First-principles data

We ran PBE on ferroelectric orthorhombic hafnium dioxide (-3.6% biaxial strain in the (001) plane, other dimensions held) and found that its energy relative to the unstrained structure is 53.37 meV per atom and its half-trace of the in-plane stress tensor (compression negative) is -22.39 GPa.
We ran PBE on hexagonal lanthanum oxysulphide (+2.25% shear strain between [11-20] and [1-100]) and found that its energy relative to the unstrained structure is 1.376 meV per atom and its shear stress τ is 0.982 GPa.
When Pt3N [P6322] (on the lattice of Ni3N) is calculated with PBEsol, the calculated band-gap energy is 0.00 eV.
When KBiRu2O6 [Imm2] (-4.5% uniaxial strain along [001]) is calculated with SevenNet-l3i5 (machine-learned potential), the energy relative to the unstrained structure is 8.583 meV per atom and the uniaxial stress (+ tensile, − compressive) is -5.200 GPa.
We ran AM05 on Hf5As5O2 [C2/m] and found that its N(E) within ~0.4 eV of EF is 0.419 states/eV per atom.
When KLaSn2O6 [P4/mmm] (+2% uniaxial strain along [001]) is calculated with PBEsol, the energy relative to the unstrained structure is 3.968 meV per atom and the uniaxial stress (+ tensile, − compressive) is 4.636 GPa.
We ran r2SCAN+D3(BJ) on Ga2AlSb3 [P3m1] and found that its me* is 0.06 m_0.
When tetragonal perovskite lead titanium oxide (+1% biaxial strain in the (001) plane, other dimensions held) is calculated with GW (G0W0 from LDA), the calculated band-gap energy is 3.53 eV.
We ran MACE-MPA-0 (machine-learned potential) on GeBiSbS4 [R3m] (remark: doubtful: it includes the strain energy of another functional's geometry) and found that its formation energy is -0.22 eV/atom.
When Li2Ni2TiO5 [C2] is calculated with PBE+U, the volume is 9.1 Å3/atom.
When ZrSiS4 [R-3m] is calculated with PBEsol, the calculated band-gap energy is 0.00 eV.
We ran PBEsol on barium monosilicide [Cmcm] and found that its ρ is 4.508 g/cc, its avg. NN distance rNN is 2.919 angstrom, its unit-cell parameter a is 4.968 angstrom, its b-axis length is 12.00 angstrom, its c is 4.088 angstrom and its avg. NN distance at the Si site (2 neighbors) is 2.469 angstrom. In experiments on it, the density is 4.433 g/cm³ (X-ray) and a = 5.028, b = 11.929, c = 4.131 Å (diffraction, on the paper's own axes).
We ran PBE on Ba2CuO2Cl [R-3m] and found that its calculated band-gap energy is 2.35 eV.
We ran PET-OMAD-S (machine-learned potential) on Ti2CuZnSi4 [P-4m2] (+3.6% biaxial strain in the (110) plane) and found that its volume is 14.3 Å3/atom.
We ran r2SCAN on a freestanding sheet of BiAs5Se2Te7 (on the lattice of BiSb5Se2Te7) and found that its avg. NN distance rNN is 2.671 angstrom, its vertical distance between the top and bottom atoms is 7.257 angstrom and its avg. NN distance at the As site (6 neighbors) is 2.975 angstrom.
When PrHfCo5 [P63/mmc] is calculated with PBE, the formation energy is -0.13 eV/atom.
We ran PBEsol on Sc2GaN3 [P3m1] and found that its volume is 13.2 Å3/atom.
When titania(B) (+1.2% uniaxial strain along [010]) is calculated with PBE, the longest O bond length in the first coordination shell is 2.152 angstrom and the mean lateral strain ε_lat is -0.366 %.
We ran PET-OMat-S (machine-learned potential) on 4H-zinc(II) sulfide and found that its volume is 20.2 Å3/atom. In the lab, it shows a volume of 19.81 Å³/atom (4-layer polytype, diffraction).
We ran rev-vdW-DF2 on orthorhombic SiSe2 [Ibam] and found that its frequency of the lowest Γ-point optical mode (negative values denote imaginary frequencies) is 54.07 1/cm.
When ThAu2 [P6/mmm] (at 4.5 GPa) is calculated with WC, the N(E) within ~0.2 eV of EF is 0.600 states/eV per atom and the average band velocity magnitude at EF is 4.951 10⁵ m/s.
When L12 AuCu3 [Pm-3m] (+1.6% biaxial strain in the (001) plane) is calculated with PBE (remark: doubtful), the average band velocity magnitude at EF is 8.332 10⁵ m/s.
We ran HSE06 on WTi3O8 [C2/m] (+2% biaxial strain in the (001) plane) and found that its largest local magnetic moment (spin contribution) is 1.091 μB.
We ran HSE06 on Ba2ZrTiO6 [P4/mmm] (at 8 GPa) and found that its calculated lowest direct bandgap is 3.907 eV.
When KNaTaNbO6 [Pmmm] (-1.6% biaxial strain in the (100) plane) is calculated with MACE-MPA-0 (machine-learned potential), the volume is 12.7 Å3/atom.
We ran PBE on Mg2Ni [I4/mcm] and found that its volume is 17.3 Å3/atom. In the lab, Mg2Ni (P6222) shows a volume of 17.25 Å³/atom (diffraction).
We ran HSEsol on Cd2Zn3S4Se [R3m] (-3.6% biaxial strain in the (0001) plane) and found that its calculated band-gap energy is 1.43 eV.
When CaMg2Sb2 [P-3m1] (on the lattice of CaMg2Bi2) is calculated with r2SCAN+D4, the single-crystal elastic constant C13 is 14.93 GPa, the single-crystal elastic constant C33 is 65.20 GPa, the single-crystal elastic constant C44 is 26.06 GPa, the Poisson's ratio from the Hill-averaged bulk and shear moduli is 0.197, the vL (polycrystal) is 4.367 km/s and the polycrystalline shear wave velocity is 2.682 km/s. Measurements on unstrained CaMg2Sb2 (P-3m1) find a longitudinal speed of sound of 4.33 km/s (polycrystal) and a transverse speed of sound of 2.716 km/s (polycrystal).
When BaCaTi2O6 [P4/mmm] is calculated with PBEsol, the volume is 11.9 Å3/atom.
When LiCaAgAl [F-43m] (at 2.5 GPa) is calculated with PBEsol, the unit-cell parameter a is 6.650 angstrom, the ρ is 4.108 g/cc, the avg. NN distance rNN is 2.879 angstrom, the smallest first-neighbour distance of lithium is 2.879 angstrom, the longest Li bond length in the first coordination shell is 2.879 angstrom and the relative change in volume ΔV/V0 is -4.681 %.
We ran MACE-MPA-0 (machine-learned potential) on Sc8AlInN10 [P-1] and found that its formation energy is -1.63 eV/atom.
When CaCdF4 [P4/mmm] (+1.6% biaxial strain in the (100) plane) is calculated with PBE (remark: without LO-TO splitting), the highest Γ-point phonon frequency is 366 1/cm.